First-principles data

[HSE] C4H4MnN8O2 (space group P2_1/c): calculated band gap = 2.0 eV
[r²SCAN] Ni12 Sc2 Si7 (space group P-3): interband ε2 (0.5 eV) = 78, interband ε2 (0.75 eV) = 65, interband ε2 (1 eV) = 43, interband ε2 (1.25 eV) = 26, interband ε2 (1.5 eV) = 20, interband ε2 (2 eV) = 18
[r²SCAN] Ir6In5B2 (space group P-62m): reflectance (450 nm) = 42 %, reflectance (550 nm) = 48 %, reflectance (633 nm) = 47 %, reflectance (650 nm) = 47 %
[HSE] Mn1 O8 Pt3 (space group R-3m): calculated band gap = 2.7 eV
[r²SCAN] LaCu2As2O4Te2 (space group C2/m): density = 5.71 g/cm³
[r2SCAN+U] MgMnO(AsO4) (space group P212121): mean Bader charge (Mg) = 1.77 e, mean Bader charge (Mn) = 1.87 e, mean Bader charge (As) = 2.84 e, mean Bader charge (O) = -1.30 e
[r2SCAN+U] Ag3 Ni4 O12 Y1 (space group Im-3): highest NQR line (Ni) = 2.35 MHz, field gradient Vzz (O) = -13.4 ×10²¹ V/m², field gradient's asymmetry (O) = 0.08, quadrupole coupling size (O) = 8.27 MHz, highest NQR line (O) = 2.48 MHz
[r2SCAN+rVV10] As1 Se6 Zr2 (space group C2/m): reflectance (450 nm) = 33 %, reflectance (550 nm) = 33 %, reflectance (633 nm) = 36 %, reflectance (650 nm) = 39 %
[r²SCAN] BaAlH5 (space group Pna21): elastic constant (C44) = 23.7 GPa, elastic constant (C55) = 35.7 GPa, elastic constant (C66) = 28.9 GPa
[r²SCAN] Cu1 Pt1 Ti2 (space group P4/mmm): states at the Fermi level per eV per atom of its element (Ti 3d) = 1.12, states at the Fermi level per eV per atom of its element (Pt 5d) = 0.35, states at the Fermi level per eV per atom of its element (Cu 3d) = 0.20
[r²SCAN] m-lanthanum niobate: field gradient Vzz (La) = 6.83 ×10²¹ V/m², field gradient's asymmetry (La) = 0.22, quadrupole coupling size (La) = 34.0 MHz, highest NQR line (La) = 7.25 MHz, field gradient Vzz (Nb) = -10.5 ×10²¹ V/m², field gradient's asymmetry (Nb) = 0.25; vs experimental value: field gradient asymmetry 0.44 (for La, by nuclear magnetic resonance, on a powder), quadrupole coupling 36 MHz (for La, for ¹³⁹La, by nuclear magnetic resonance, on a powder)
[r2SCAN+rVV10] Ce3 Cs4 S8 Y1 (space group R-3m): magnetisation = 0.024 T
[r²SCAN] Ga1 Mn1 Sc1 (space group Imma): field gradient Vzz (Sc) = -1.20 ×10²¹ V/m², field gradient's asymmetry (Sc) = 0.94, quadrupole coupling size (Sc) = 6.36 MHz, highest NQR line (Sc) = 1.23 MHz, field gradient Vzz (Mn) = -1.59 ×10²¹ V/m², field gradient's asymmetry (Mn) = 0.88
[r2SCAN+rVV10] C4H8N2O2 (space group Pbca): distance to the next valence band = 0.00 eV
[r²SCAN] HfAl2Ge (space group I4/mmm): states at the Fermi level = 0.36 per eV per atom
[r²SCAN] YBS3 (space group P21/c): electron mass (normal to the ab plane) = 0.75 m_e, electron mass (along a) = 1.1 m_e, electron mass (along b) = 2.1 m_e
[r2SCAN+rVV10] CuAlP2Se6 (space group R3): calculated least direct gap slope with log volume = -1.05 eV, hydrostatic bulk modulus = 24.0 GPa
[HSE] Ca2 Cr1 O6 Rh1 (space group P2_1/c): calculated least direct gap = 0.85 eV
[r²SCAN] HfTiZnGa (space group I-4m2): electrons per atom (filled shells, Hf 5d) = 3.4, band centre from the Fermi level (filled shells, Hf 5d) = -2.12 eV, electrons per atom (filled shells, Ti 3d) = 3.0, band centre from the Fermi level (filled shells, Ti 3d) = -1.46 eV, electrons per atom (filled shells, Zn 3d) = 9.9, band centre from the Fermi level (filled shells, Zn 3d) = -7.42 eV
[r²SCAN] N4 Ti4 V1 (space group I4/m): site moments (Ti) = -0.05 μB, site moments (V) = 1.22 μB
[r²SCAN] Al1 Pd12 Sb3 (space group P4/mmm): calculated band gap = 0.0 eV
[r²SCAN] Co1 Ga4 Pt1 Sc2 (space group Amm2): electrons per atom (filled shells, Sc 3d) = 1.8, band centre from the Fermi level (filled shells, Sc 3d) = -2.06 eV, electrons per atom (filled shells, Co 3d) = 8.0, band centre from the Fermi level (filled shells, Co 3d) = -1.41 eV, electrons per atom (filled shells, Pt 5d) = 8.9, band centre from the Fermi level (filled shells, Pt 5d) = -4.09 eV
[r²SCAN] Ca2 Pd3 Sn5 (space group Cmc2_1): mean Bader charge (Ca) = 1.38 e, mean Bader charge (Pd) = -0.99 e, mean Bader charge (Sn) = 0.04 e
[r2SCAN+rVV10] Nb1 Po1 Rb3 Se3 (space group R3m): mean Bader charge (Rb) = 0.79 e, mean Bader charge (Nb) = 1.62 e, mean Bader charge (Po) = -0.99 e, mean Bader charge (Se) = -1.01 e
[r2SCAN+U shifted to the HSE06 gap] VOF (vanadium(III) oxyfluoride) (space group Pmn2_1): calculated onset above band gap = 0.05 eV, onset of direct absorption at 10 per μm = 2.35 eV, direct absorption at 589 nm = 0.00 per μm, efficiency of an ideal solar cell 0.5 μm thick by direct absorption = 19.5 %
[r2SCAN+rVV10 shifted to the HSE06 gap] C12H20Cl2N2OPt (space group P-1): refractive index at 589 nm (at 39° from c) = 1.70, refractive index at 589 nm (at 14° from b) = 1.82, refractive index at 589 nm (at 34° from a) = 1.88
[r²SCAN] Al1 Ca1 Ir2 Ta1 (space group I-4m2): volume = 19 Å³/atom
[r²SCAN] Cu3Ti3NbO12 (space group R-3): mean Bader charge (Cu) = 1.27 e, mean Bader charge (Ti) = 2.37 e, mean Bader charge (Nb) = 2.89 e, mean Bader charge (O) = -1.15 e
[r2SCAN shifted to the HSE06 gap] Bi2 Mg1 Ni2 Ti1 (space group I-42d): refractive index at long wavelengths = 5.06, electronic permittivity = 25.6, refractive index at 589 nm = 4.33, birefringence at long wavelengths = 0.019, birefringence at 589 nm = 0.205, onset of direct absorption at 1 per μm = 0.79 eV
[r2SCAN+rVV10 shifted to the HSE06 gap] I6 In1 Rb2 Tm1 (space group R-3): refractive index at 589 nm (across c) = 2.14, refractive index at 589 nm (along c) = 2.08
[r²SCAN] Co1 La3 Sn1 (space group P-1): nearest neighbours (La–Co) = 2.38 Å, nearest neighbours (Co–Sn) = 2.71 Å
[r²SCAN] Ca2GeO4 (calcium orthogermanate) (space group P2_1/c): shear modulus = 45.6 GPa, Young's modulus = 119 GPa, Poisson ratio = 0.30, density = 3.94 g/cm³, hydrostatic bulk modulus = 99.1 GPa, universal anisotropy index = 0.81; vs experimental value: Ca2GeO4 (γ, olivine type, Pnma): density 3.53 g/cm³